Calculations on hexagonal ZrWC2(11-20) [P-6m2] (6.1 Å film) with WC yield a computed band-gap energy of 0.00 eV.
Calculations on orthorhombic Hg2ZnTe3(010) [Imm2] (13.8 Å film) with HSEsol yield a computed band-gap energy of 1.22 eV.
With HSE06, we obtain for orthorhombic GaAl2As3(100) [Imm2] (6.0 Å film) a computed band-gap energy of 0.85 eV.
Calculations on orthorhombic PdAg3 [Pnnm] with PBE yield a computed band-gap energy of 0.00 eV.
With PBE0@PBE, we obtain for a two-dimensional structure of gamma-GaSe [R3m] (4 layers) a computed band-gap energy of 2.43 eV. Measurements on GaSe (R3m) find a band gap of 2.3 eV (film, doped, 3 layers, 77 K, Scanning tunnelling spectroscopy).
Calculations on hexagonal-diamond Ge(0001) (6.6 Å film, hydrogen-capped) with HSE03 yield a computed band-gap energy of 1.10 eV.
With PBEsol, we obtain for the (11-20) surface of Sn2GeSeTe2 [P3m1] (6.5 Å film) a computed band-gap energy of 0.53 eV.
With SCAN, we obtain for orthorhombic InI(010) [Cmcm] (6.2 Å film) a computed band-gap energy of 2.53 eV.
Calculations on a slab model of the (010) surface of Ga2AlP3 (about 12 Å thick ({110} on the underlying cubic axes), with N for the outermost P) with r²SCAN yield a computed band-gap energy of 0.16 eV.
Calculations on the (10-10) surface of wurtzite GaSb [P63mc] (3.8 Å film) with PBEsol yield a computed band-gap energy of 1.19 eV. Measurements on GaSb (P63mc) find a band gap of 0.84 eV (nanostructure, monochromated valence EELS onset).
With RPBE+D3, we obtain for cubic AlSb(110) [F-43m] (13.1 Å film) a computed band-gap energy of 0.71 eV. As measured, bulk AlSb (sphalerite, F-43m) has a band gap of 1.6 eV (298 K).
With RPBE, we obtain for rhombohedral InAlAsBi(11-20) [R3m] (11.2 Å film) a computed band-gap energy of 0.54 eV.
Calculations on trigonal K2PdC2(11-20) [P-3m1] (10.4 Å film) with HSE06@PBE yield a computed band-gap energy of 2.14 eV. As measured, K2PdC2 (P-3m1) has an optical gap of 2.55 eV (at the absorption edge's inflection point, at an unstated temperature, by diffuse reflectance, on a powder).
Calculations on a slab model of the (11-20) surface of KCaCO3F (about 8 Å thick, with Se for the outermost O) with HSE06 yield a computed band-gap energy of 3.73 eV.
Calculations on trigonal ordered Sc0.5Ga0.5N [P3m1] with GLLB-SC yield a computed band-gap energy of 3.61 eV.
With HSE06, we obtain for the (11-20) surface of Sr2NF [R-3m] (7.6 Å film) a computed band-gap energy of 1.17 eV.